Simulation summary

Compound & Space group & Functional & Calculated E_g^dir (with SOC) [eV] & experiment \\
\hline
Sr₂BiScO₆ & P2₁/c, #14 & r²SCAN & 2.75 & - \\
KTl5Br6 & C2/m & r²SCAN+rVV10 & 2.51 & - \\
Cs₂SrCaSb₂ & P4̄m2, #115 & r²SCAN+rVV10 & 1.88 & - \\
Pb₄Hf₂Nb₂O₁₃ & P1, #1 & r²SCAN & 2.45 & - \\
CsK₃Cd₂Pb₂ & Pm, #6 & r²SCAN & 0.46 & - \\
Rb₂KAu₃Sb₂ & R3̄m, #166 & r²SCAN+rVV10 & 1.25 & - \\
LiPbNpO₅ & C2/c, #15 & r²SCAN & 1.09 & - \\
C₁₈H₂₀Au₂N₈ & P1̄, #2 & r²SCAN+rVV10 & 2.98 & - \\
LiTiCoSn & F4̄3m, #216 & r²SCAN & 1.61 & - \\
TlAgCdCl₆ & P3̄1c, #163 & r²SCAN+rVV10 & 1.18 & - \\
CaIn₂SnO₆ & R3, #146 & r²SCAN & 2.51 & - \\
PSI & P2₁2₁2₁, #19 & r²SCAN+rVV10 & 2.15 & - \\
hafnium(IV) oxide & Pbca, #61 & r²SCAN & 4.55 & HfO2 (monoclinic, P21/c): smallest direct gap = 5.61 eV (powder, 300 K, diffuse reflectance) \\
K₃Tl₂InI₆ & C2/m, #12 & r²SCAN+rVV10 & 2.66 & - \\
InSbO₃ & R3̄, #148 & r²SCAN+rVV10 & 3.48 & - \\
Tl₅IF₄ & C2/m, #12 & r²SCAN+rVV10 & 1.79 & - \\